Calculated properties

| Crystal | Space group | System | Functional | Result | experimental value |
|---|---|---|---|---|---|
| BN | F-43m | under uniaxial strain of +1.2% in the [001] direction | PET-MAD-S 1.6 (machine-learned potential) | atomic volume 5.9 Å^3/atom | unstrained BN (F-43m): volume = 5.91 Å³/atom (diffraction) |
| ScS2 | C2/m | - | HSE06 | calculated E_g 2.41 eV | - |